InTaSe4 [P-6m2], at 2 GPa
functional: r2SCAN
electronic density of states near the Fermi level (within about 0.2 eV): 0.761 states/eV per atom

zinc-blende CdS [F-43m], +1.5% uniaxial strain along [001]
functional: Stillinger-Weber (force field)
average volume per atom: 25 Å3/atom
lab value: unstrained CdS (F-43m): volume = 24.81 Å³/atom (diffraction)